Computed values

Compound, Space group, System, Method, Remark, Highest optical phonon frequency at Γ [cm⁻¹], measured
Cd2SeTe, P-4m2, "-2.4% biaxial strain in the (001) plane, other dimensions held", GGA-PBEsol, without LO-TO splitting, 185, -
4H-silicon carbide, -, uniaxial [11-20] strain of +2%, GGA-PBEsol, without LO-TO splitting, 901, "unstrained SiC (3C (zinc blende), F-43m): highest zone-centre phonon = 797.5 cm⁻¹ (292 K, FTIR reflectance)"
InGaAl2Sb4, Pmm2, -, GGA-PBE, without LO-TO splitting, 311, -
La3ScN, Pm-3m, -, MACE-MPA-0 (machine-learned potential), without LO-TO splitting, 187, -
niobium dioxide (NbO2), P4_2/mnm, with the lattice vectors of VO2, PET-OMat-S (machine-learned potential), doubtful: it relaxed to a cell whose proportions differ from the given one's by over 8%; without LO-TO splitting, 833, -
tungsten disulphide (WS2), P4_2/mnm, -, LDA, without LO-TO splitting, 507, "WS2 (P63/mmc): highest zone-centre phonon = 438.3 cm⁻¹ (powder, 300 K, infrared reflectance)"
B1 zinc(II) oxide, -, biaxially strained by +2% in the (111) plane, GGA-PBE, without LO-TO splitting, 188, "ZnO (P63mc): highest zone-centre phonon = 552 cm⁻¹ (the silent B1 mode, at 10 K, by inelastic neutron scattering, on a single crystal)"
vanadium chromium tantalum carbide V2CrTa3C6, C2/m, -, PET-OMat-S (machine-learned potential), without LO-TO splitting, 680, -